We ran r2SCAN meta-GGA on MgNiSi in P4/nmm and found that its cell volume per atom is 14.9 Å^3/atom. We ran r2SCAN meta-GGA on ScAg7Zn5 in Imm2 and found that its cell volume per atom is 16.5 Å^3/atom. When LaAc3S6 in R-3 is calculated with r2SCAN+rVV10, the cell volume per atom is 32.5 Å^3/atom. When LiEuIrH6 in F-43m is calculated with r2SCAN meta-GGA, the cell volume per atom is 10.4 Å^3/atom. We ran r2SCAN meta-GGA on RuAl5 in I4/mcm and found that its cell volume per atom is 16.5 Å^3/atom. When Y2Ga2Si in C2/m is calculated with r2SCAN meta-GGA, the cell volume per atom is 21.3 Å^3/atom. We ran r2SCAN meta-GGA on YPtAl3 in I4mm and found that its cell volume per atom is 19.0 Å^3/atom. We ran r2SCAN+U on Tl3CrF6 in P21/c and found that its cell volume per atom is 18.1 Å^3/atom. When Cu2TiF8 in C2/m is calculated with r2SCAN meta-GGA, the cell volume per atom is 11.8 Å^3/atom. When KCo2S2 in I4/mmm is calculated with r2SCAN meta-GGA, the cell volume per atom is 18.4 Å^3/atom. When Sr7YbIr2O12 in R32 is calculated with r2SCAN meta-GGA, the cell volume per atom is 14.5 Å^3/atom. We ran r2SCAN+U on CuMn2Fe3(PO4)6 in P1 and found that its cell volume per atom is 11.8 Å^3/atom. When K3AmF7 in Cm is calculated with r2SCAN meta-GGA, the cell volume per atom is 18.9 Å^3/atom. When LaPtAu in Pmma is calculated with r2SCAN meta-GGA, the cell volume per atom is 22.8 Å^3/atom. We ran r2SCAN meta-GGA on Ba2ScPd3As4 in P-4m2 and found that its cell volume per atom is 22.1 Å^3/atom. We ran r2SCAN meta-GGA on LaAl3Si2 in P6/mmm and found that its cell volume per atom is 18.8 Å^3/atom. When La3IrS2 in I4/mmm is calculated with r2SCAN+rVV10, the cell volume per atom is 25.9 Å^3/atom. We ran r2SCAN meta-GGA on Hf6ZnGa in P4/mmm and found that its cell volume per atom is 19.7 Å^3/atom. When Y4AuTe2Se in P2/m is calculated with r2SCAN+rVV10, the cell volume per atom is 27.1 Å^3/atom. We ran r2SCAN meta-GGA on Cu6ZnGa2 in C2/m and found that its cell volume per atom is 12.3 Å^3/atom. When P3BrCl14 in I4/m is calculated with r2SCAN+rVV10, the cell volume per atom is 25.2 Å^3/atom. When AgIrF6 in R-3 is calculated with r2SCAN meta-GGA, the cell volume per atom is 14.5 Å^3/atom. When Sr6Pd3Ga in P21/m is calculated with r2SCAN meta-GGA, the cell volume per atom is 34.4 Å^3/atom. We ran r2SCAN meta-GGA on MoCrP in P-62m and found that its cell volume per atom is 13.0 Å^3/atom. When Sn5PTe4 in Imm2 is calculated with r2SCAN+rVV10, the cell volume per atom is 29.9 Å^3/atom. We ran r2SCAN meta-GGA on ZrNb3Zn8 in P3m1 and found that its cell volume per atom is 15.2 Å^3/atom. We ran r2SCAN meta-GGA on Cs3YF7 in Cm and found that its cell volume per atom is 22.7 Å^3/atom. We ran r2SCAN meta-GGA on Mg4HfIn5 in P4/mmm and found that its cell volume per atom is 22.3 Å^3/atom. When Ni3Cu2Zn4 in C2/m is calculated with r2SCAN meta-GGA, the cell volume per atom is 11.8 Å^3/atom. We ran r2SCAN meta-GGA on bixbyite Ho2O3 and found that its cell volume per atom is 14.6 Å^3/atom. In experiments on it, the volume is 14.80 Å³/atom (diffraction). We ran r2SCAN+rVV10 on Ba3CaSe4 in Cmmm and found that its cell volume per atom is 33.5 Å^3/atom. When RhGeO4 in Cmmm is calculated with r2SCAN meta-GGA, the cell volume per atom is 9.9 Å^3/atom.